Calculated properties

At the r2SCAN meta-GGA level, La₂FeO₄ (#64) shows a magnetic moment of 0.00 μB per atom. At the DFT (PBE) level, AuSn (#156) shows a volume of 25.2 Å³ per atom. When AuSn (P63/mmc) is measured, the volume is 22.35 Å³/atom (diffraction). At the DFT (PBEsol) level, Li2CaTa2O7 (I4/mmm) shows an electron effective mass of 0.41 electron masses. According to DFT (PBE), Ga₅AlSb₆ (#21) (-4.5% biaxial strain in the (001) plane) has a longest distance from Al to its first shell of neighbours of 2.653 Å and a strain normal to the (001) plane of 3.762 %. According to PET-OMAD-S (machine-learned potential), PbSrTa₂O₆ (#123) (+1.5% biaxial strain in the (110) plane, other dimensions held) has an energy relative to the unstrained cell of 7.552 meV/atom and a mean in-plane stress, positive in tension of 5.939 GPa. According to DFT (PBE), CoAl₂ (#70) has a theoretical band gap of 0.00 eV. At the DFT (PBEsol) level, Pb2HfSnO6 (Pmm2) shows a hole mass (harmonic mean over directions) of 0.641 m_e. According to DFT (PBEsol), HfNb2TiC4 (C2/m) (-0.5% biaxial strain in the (100) plane) has a volume of 11.0 Å³ per atom. According to r2SCAN meta-GGA, Cu2InAlO4 (P-3m1) has a volume of 11.8 Å³ per atom. At the DFT (PBEsol) level, Co₂Li₁₁ (#217) (remark: not the ground state) shows a magnetic moment of 0.12 μB per atom. According to DFT (PBE), Li₃Bi (lithium bismuthide) (#194) (-2.4% uniaxial strain along [0001], other dimensions held) (remark: without LO-TO splitting) has a highest zone-center phonon of 424 cm⁻¹. According to DFT-LDA, a two-dimensional structure of ordered Bi₂S₁.₅Te₁.₅ (+3% uniaxial strain in its plane, at right angles to a shortest lattice vector) (remark: doubtful) has an electron affinity of 4.72 eV. At the DFT (PBE) level, Sc₄VN₅ (#166) shows a density of states within about 0.2 eV of the Fermi level of 0.192 states/eV per atom. At the HSE06@PBE level, P₂TeO₈ (#58) (started as Pnnm) shows a theoretical band gap of 1.59 eV. According to DFT-LDA, CaZrO₃ (calcium zirconate) (#156) (-2% biaxial strain in the (0001) plane) has a static dielectric constant of 16.4. When unstrained CaZrO3 (perovskite, Pnma) is measured, the static permittivity is 28 (ceramic). According to revTPSS, NiAs-type iron selenide has a density of states within about 0.2 eV of the Fermi level of 0.989 states/eV per atom, a mean Fermi velocity of 3.229 10⁵ m/s, a spin polarisation near the Fermi level of -42.18 % and a largest spin moment on one atom of 2.426 μB. At the PET-OMat-S (machine-learned potential) level, Ruddlesden–Popper Sr₃V₂O₇ (#139) shows a volume of 13.1 Å³ per atom. At the EAM (force field) level, face-centered cubic gold shows a shear modulus (Hill average) of 26.64 GPa, a Young's modulus (Hill average) of 75.88 GPa, an elastic constant C11 of 183.4 GPa, an elastic constant C12 of 159.2 GPa, an elastic constant C44 of 44.78 GPa and a Poisson's ratio (Hill average) of 0.424. When it is measured, the shear modulus is 28.5 GPa (fcc), the Young's modulus is 80 GPa (fcc, 298 K), the C11 is 186 GPa (single crystal, 298 K, adiabatic), the C12 is 157 GPa (single crystal, 298 K, adiabatic), the C44 is 45.4 GPa (single crystal, 0 K) and the Poisson's ratio is 0.42 (fcc, as drawn). At the PBE+D3(BJ) level, WSeTe (#187) shows a bulk modulus of 54 GPa. At the DFT (PBEsol) level, TaNbCN (#156) shows a volume of 13.3 Å³ per atom. According to PBE+D4, ordered Sr₀.₅Ca₀.₅CuSb (#164) (-2% uniaxial strain along [0001]) (remark: doubtful) has a density of states within about 0.2 eV of the Fermi level of 0.057 states/eV per atom. According to r2SCAN meta-GGA, ordered WGe₀.₅Si₀.₅Te₄ (#47) has a density of 7.190 g/cm³, a mean distance to the nearest neighbour of 2.693 Å, a lattice constant a of 4.153 Å, a lattice constant b of 9.059 Å, a lattice constant c of 9.143 Å and a mean distance from the W site to its 6 nearest neighbours of 2.714 Å. According to DFT (PBE), SnYSbS₄ (#119) (on the lattice of SnBiSbS4) (remark: doubtful: the gap is so narrow that the bands may be crossed or inverted) has a theoretical band gap of 0.07 eV. At the DFT (PBEsol) level, ZnNi2O4 (Fd-3m) (+3.6% biaxial strain in the (111) plane) shows a magnetic moment of 0.29 μB per atom. At the DFT (PBE) level, HfZrGeSiO8 (I-4) (-0.8% biaxial strain in the (001) plane) shows a hole mass (harmonic mean over directions) of 1.540 m_e, an energy relative to the unstrained cell of 1.942 meV/atom and a mean in-plane stress, positive in tension of -3.707 GPa. At the DFT (PBE) level, ordered Sn₀.₅Si₀.₅O₂ (#186) (on the lattice of GeSiO4) shows a theoretical band gap of 4.38 eV. According to PBE+D3(BJ), SnF₂Br₂ (#65) has a density of 3.718 g/cm³, a mean distance to the nearest neighbour of 2.257 Å, a lattice constant a of 4.241 Å, a lattice constant b of 15.74 Å, a lattice constant c of 4.236 Å and a mean distance from the Sn site to its 4 nearest neighbours of 2.119 Å. At the DFT (PBE) level, Ag₅CuSn₂ (#25) (-1% biaxial strain in the (100) plane) (remark: doubtful) shows an energy relative to the unstrained cell of 0.977 meV/atom. At the AM05 level, Li₂InSn (#225) (at 8 GPa) shows a density of states within about 0.2 eV of the Fermi level of 0.241 states/eV per atom. According to PET-MAD-S 1.6 (machine-learned potential), rock-salt lead telluride (#225) (remark: without LO-TO splitting) has a highest zone-center phonon of 34 cm⁻¹. In experiments on it, the highest zone-centre phonon is 31.69 cm⁻¹ (300 K, zone-centre TO phonon). According to SevenNet-0 (machine-learned potential), Sc3InGaN5 (I4mm) (-1% uniaxial strain along [001]) has an energy relative to the unstrained cell of 0.990 meV/atom and a uniaxial stress, positive in tension of -2.761 GPa. At the MACE-MPA-0 (machine-learned potential) level, cubic perovskite strontium cobaltite (#221) shows a volume of 11.7 Å³ per atom. Experiment gives it a volume of 11.23 Å³/atom (diffraction).